First-principles data

crystal; symmetry; theory; result; experimental value
rhombohedral Ti3ZrS8; R-3m, #166; HSE06+D3(BJ); computed smallest direct gap 0.784 eV; -
rhombohedral PbAl2ZrO6; R32, #155; PBEsol; hole mass (harmonic mean over directions) 1.234 m_e; -
orthorhombic zirconium disilicide; Cmcm, #63; rev-vdW-DF2; volume 16.9 Å³ per atom; volume 16.71 Å³/atom (diffraction)
La2GaAl2Sn; P-6m2; optB88-vdW; density of states within about 0.2 eV of the Fermi level 0.438 states/eV per atom; -